Calculated properties

crystal & symmetry & case & method & remark & result & experiment \\
\hline
strontium hafnate & Cmcm & -1.5% biaxial strain in the (010) plane & DFT-HSE06 & - & calculated smallest direct gap 5.751 eV & SrHfO3 (Pnma): band gap = 6.1 eV (film, spectroscopic ellipsometry) \\
Sn2TiTe6 & P-3m1 & - & r²SCAN+D3(BJ) & - & density 6.295 g/cm³; mean distance to the nearest neighbour 2.889 Å; lattice constant a 4.027 Å; lattice constant c 19.74 Å; mean distance from the Sn site to its 6 nearest neighbours 2.926 Å & - \\
ScAlB4 & P6/mmm & 1 + 1 superlattice & r²SCAN+D3(BJ) & - & resistivity times mean free path, ρλ (along c) 8.010 10⁻¹⁶ Ω m² & - \\
Mg3BeC8 & Immm & - & rVV10 & - & electron effective mass 0.43 m_e & - \\
B3N2As & I-4m2 & -3.6% uniaxial strain along [001] & PET-OMAD-S (machine-learned potential) & - & volume 8 Å³/atom & - \\
LaHgPO & P4/nmm & - & DFT-HSE06 & - & elastic Debye temperature 243.3 K & - \\
MgCu2Sn2 & C2/m & - & MACE-MPA-0 (machine-learned potential) & - & lowest optical phonon at the zone centre (negative if imaginary) 69.33 cm⁻¹ & - \\
HfZrTi8Mn2 & P-1 & - & r²SCAN+rVV10 & - & volume 17 Å³/atom & - \\
SrCuGa & P6_3/mmc & - & BEEF-vdW & - & formation energy -0.3 eV/atom & - \\
WIr2Rh & Cmcm & - & optB88-vdW & doubtful: it includes the strain energy of another functional's geometry & formation energy -0.3 eV/atom & - \\
CsNa2RhCl6 & R-3 & at 6 GPa & DFT-PBEsol & - & static dielectric constant 5 & - \\
ε-indium sulfide & - & at 4 GPa & r²SCAN+rVV10 & - & calculated smallest direct gap 1.680 eV & In2S3 (β, I41/amd) at ambient pressure: smallest direct gap = 2.03 eV (300 K, optical) \\
Hg2Cd3S3Te2 & R3m & - & DFT-HSE06 & - & formation energy -0.5 eV/atom & - \\
SiGe & P3m1 & - & r²SCAN0 & - & calculated smallest direct gap 1.979 eV & - \\
Ca2MgH6 & P-3m1 & - & SCAN & - & formation energy -0.5 eV/atom & - \\
Na2MgZrSe4 & P2/m & +0.5% biaxial strain in the (010) plane & DFT-r2SCAN & - & calculated band gap 1.0 eV & - \\